compound & symmetry & system & theory & remark & result & measured \\
\hline
B2NP & P3m1, trigonal & - & DFT-PBE & - & E_form -0.25 eV/atom & - \\
PdAu & R-3m, rhombohedral & +2.4% uniaxial strain along [1-100], other dimensions held & DFT-PBEsol & - & Fermi velocity averaged over the Fermi surface 4.895 10⁵ m/s; elastic strain energy 6.610 meV per atom; uniaxial stress σ (positive in tension) 5.465 GPa & - \\
Sr2Pt2Cd & Immm, orthorhombic & - & DFT-PBEsol & - & mean density of states in a window of roughly ±0.2 eV centred on EF 0.441 states/eV per atom & - \\
paraelectric LiNbO3 & - & at 4.5 GPa & DFT-PBEsol & - & length of lattice vector a 5.135 Å; c-axis lattice parameter 13.53 Å; mass density 4.768 g/cm³; mean nearest-neighbor separation 1.934 Å; shortest bond length from O to its first coordination sphere 1.924 Å; maximum first-shell bond length around oxygen 1.970 Å & LiNbO3 (R-3c) at ambient pressure: a = 5.138, c = 13.499 Å (diffraction); LiNbO3 (trigonal 3m, R3c) at ambient pressure: density 4.64 g/cm³ (single crystal) \\
CaIrO3-type Ga2O3 & - & - & PBE+D3 & doubtful: it includes the strain energy of another functional's geometry & E_form -1.64 eV/atom & Ga2O3 (C2/m): formation enthalpy -1083.5 kJ/mol (298 K) \\
CSiO4 & F-43m, cubic & - & PBE+rVV10L & - & average volume per atom 13.5 Å3/atom & - \\
La2Ti2O7 & Cmc2_1, orthorhombic & - & DFT (LDA) & - & effective mass of electrons 1.47 mₑ & - \\
PbTi2HfO6 & R32, rhombohedral & - & SevenNet-0 (machine-learned potential) & - & average volume per atom 12.0 Å3/atom & - \\
Si4GeC2Sn & Pm, monoclinic & +3% biaxial strain in the (100) plane & DFT-PBE & - & mean density of states in a window of roughly ±0.2 eV centred on EF 0.237 states/eV per atom & - \\
ordered Si0.5Sn0.5 & P3m1, trigonal & - & DFT-r2SCAN & - & mean density of states in a window of roughly ±0.2 eV centred on EF 0.148 states/eV per atom & - \\
La2NiS4 & I4/mmm, tetragonal & - & DFT-PBE & - & net magnetic moment μ 0.14 μB per atom & - \\
Sc2GaAlO6 & Cm, monoclinic & - & MACE-MPA-0 (machine-learned potential) & - & E_form -3.15 eV/atom & - \\
ordered In0.5Ga0.5P & P-4m2, tetragonal & on the lattice of InAlP2 & MS2 & - & effective mass of electrons 0.11 mₑ & In0.5Ga0.5P (alloy, F-43m): electron mass 0.092 m_e (film, optically detected cyclotron resonance) \\
ordered PdTe0.5Se1.5 & P2_1, monoclinic & -0.75% biaxial strain in the (010) plane & DFT-PBEsol & - & average volume per atom 20.4 Å3/atom & - \\
La2ScBiO6 & Fm-3m & - & DFT-r2SCAN & - & average volume per atom 15.4 Å3/atom & - \\
ordered Ge0.5Si0.5C & P-6m2, hexagonal & - & rev-vdW-DF2 & - & average volume per atom 15.1 Å3/atom & - \\
SnGa4Se7 & Pc & - & DFT-r2SCAN & - & calculated band-gap energy 2.06 eV & band gap 2.55 eV (monoclinic, single crystal) \\
ReSSe & P3m1, trigonal & - & PBE+D3(BJ) & - & mean density of states in a window of roughly ±0.4 eV centred on EF 0.728 states/eV per atom & - \\
Ba2TiPbO6 & P4/mmm & - & MACE-MPA-0 (machine-learned potential) & - & Hill shear modulus 69.61 GPa; Hill Young's modulus EH 175.7 GPa; elastic stiffness constant C11 218.3 GPa; elastic stiffness constant C12 74.49 GPa; elastic stiffness constant C13 74.49 GPa; elastic stiffness constant C33 225.0 GPa & - \\
NbVO4 & Cmmm, orthorhombic & +1.5% uniaxial strain along [001] & DFT-PBEsol & - & mean density of states in a window of roughly ±0.2 eV centred on EF 0.622 states/eV per atom; spin polarization P close to the Fermi level 85.03 %; max. atomic spin moment ms 1.535 μ_B; elastic strain energy 2.033 meV per atom; uniaxial stress σ (positive in tension) 3.626 GPa & - \\
Ga3ScO6 & R3, rhombohedral & on the lattice of Ga3AlO6 & DFT-PBE & - & calculated band-gap energy 3.82 eV & - \\
tetradymite-type Sb2SeTe2 & - & +1.6% biaxial strain in the (0001) plane & PBE+D3(BJ) & - & length of lattice vector a 4.259 Å; c-axis lattice parameter 28.72 Å; mass density 6.380 g/cm³; mean nearest-neighbor separation 3.003 Å; shortest bond length from Te to its first coordination sphere 3.001 Å; maximum first-shell bond length around tellurium 3.001 Å & unstrained Sb2SeTe2 (rhombohedral tetradymite, R-3m): a = 4.178, c = 29.896 Å (300 K, hexagonal setting, powder XRD) \\
Y2Sc2AlN5 & R3m, rhombohedral & - & MACE-MPA-0 (machine-learned potential) & - & elastic stiffness constant C44 118.9 GPa & - \\
Si2GeO6 & C2, monoclinic & - & HSE06@PBE & - & calculated band-gap energy 6.79 eV & - \\